compound & space group & case & functional & remark & result & experiment \\
\hline
B2 MgSc & Pm$\bar{3}$m, no. 221 & uniaxial [110] strain of +1% & DFT-PBEsol & - & mean atomic volume 22.7 Å^3/atom & - \\
hexagonal Al & P6/mmm, no. 191 & - & DFT-PBE & - & mean atomic volume 17.2 Å^3/atom & Al (Fm-3m): volume 16.60 Å³/atom (diffraction) \\
cubic InSe$_{4}$Ta$_{4}$Te$_{4}$ & F$\bar{4}$3m, no. 216 & - & DFT-r2SCAN & doubtful & N(E) within ~0.4 eV of E$_{F}$ 0.408 states/eV per atom & - \\
monoclinic As$_{4}$Ga$_{4}$PSb & Cm, no. 8 & - & SevenNet-l3i5+D3(BJ) (machine-learned potential) & - & softest optical mode frequency at q = 0 (negative if unstable) -26.77 1/cm & - \\
TiSi & Cmmm & +4.5% biaxial strain in the (001) plane & optB88-vdW & - & softest optical mode frequency at q = 0 (negative if unstable) 106.6 1/cm & - \\
monoclinic NiPS$_{3}$ & C2/m, no. 12 & +2% (001) biaxial strain & PBE+D3(BJ) & - & distance from P to its farthest first-shell neighbor 2.170 angstrom; lattice strain perpendicular to the (001) planes -0.835 % & - \\
SnGeSi4 & P-1 & -0.5% uniaxial strain along [010] & GFN1-xTB (tight binding) & - & strain energy E$_{s}$ 0.201 meV/atom; σ (uniaxial, tension positive) -0.530 GPa & - \\
monoclinic PtSSe & C2/m, no. 12 & uniaxial [001] strain of -1.5% & PBE+D3(BJ) & doubtful & N(E) within ~0.2 eV of E$_{F}$ 0.130 states/eV per atom & - \\
Mo$_{2}$S$_{7}$SeW$_{2}$ & - & 2D sheet & DFT-PBEsol & doubtful & hole effective mass (harmonic mean over directions) 0.489 m₀ & - \\
monoclinic Al$_{2}$As$_{3}$Ga & Cc, no. 9 & - & DFT-PBEsol & - & hole effective mass (harmonic mean over directions) 0.184 m₀; G$_{H}$ 40.53 GPa; modulus of elasticity (Hill average) 102.3 GPa & - \\
Ga2PAs & P3m1 & -0.8% uniaxial strain along [0001] & DFT (LDA) & - & mean lateral strain ε$_{lat}$ 0.135 % & - \\
rhombohedral Al$_{2}$AsP & R3m, no. 160 & - & r2SCAN+D3(BJ) & without LO-TO splitting & highest optical phonon frequency at Γ 428 1/cm & - \\
6H-CSi & P6$_{3}$mc, no. 186 & +2% (0001) biaxial strain & HSE06@PBE & - & calculated band gap E$_{g}$ 2.82 eV & unstrained CSi (6H, P63mc): band gap 3.0 eV (UV-Vis-NIR transmission) \\
monoclinic CCrOTi & Cm, no. 8 & keeping the CrTiCN lattice & DFT-PBEsol & - & N(E) within ~0.4 eV of E$_{F}$ 0.619 states/eV per atom; max. atomic spin moment m$_{s}$ 1.121 μB & - \\
rutile O$_{2}$Ti & P4$_{2}$/mnm, no. 136 & +1.5% (001) biaxial strain & GW (G₀W₀@PBE) & - & calculated band gap E$_{g}$ 3.31 eV & unstrained O2Ti (rutile, P42/mnm): band gap 3.02 eV \\
IrCoAl2 & P21 & - & DFT-PBE & - & mean atomic volume 13.3 Å^3/atom & - \\
cubic CTa & - & +1.5% (110) biaxial strain & DFT-PBEsol & - & mean atomic volume 11.2 Å^3/atom & unstrained CTa (Fm-3m): volume 11.04 Å³/atom (diffraction) \\
Nb3Co3C & Fd-3m & - & DFT-PBE & - & cell parameter a 11.35 angstrom & a = 11.633 Å (eta (filled Ti2Ni type)) \\
orthorhombic CN$_{3}$VZr$_{3}$ & Amm2, no. 38 & - & MACE-MPA-0 (machine-learned potential) & without LO-TO splitting & highest optical phonon frequency at Γ 551 1/cm & - \\
La3Tl & Pm-3m & +2.4% biaxial strain in the (001) plane, other dimensions held & DFT-r2SCAN & - & mean nearest-neighbour distance 3.628 angstrom; shortest bond length from Tl to its first coordination sphere 3.628 angstrom; distance from Tl to its farthest first-shell neighbor 3.670 angstrom & - \\
orthorhombic AlCu$_{6}$Ge & Pmm2, no. 25 & - & SCAN & doubtful: it includes the strain energy of another functional's geometry & ΔE$_{f}$ -0.14 eV per atom & - \\
trigonal CdSe$_{2}$Zn & P3m1, no. 156 & - & DFT-PBE & - & compression modulus 48 GPa & - \\
AlGa2P3 & I-4m2 & +1% biaxial strain in the (001) plane & GFN1-xTB (tight binding) & - & mean atomic volume 22.3 Å^3/atom & - \\
rhombohedral GeS$_{2}$Sc$_{2}$Te$_{2}$ & R3m, no. 160 & - & rev-vdW-DF2 & - & mean atomic volume 26.3 Å^3/atom & - \\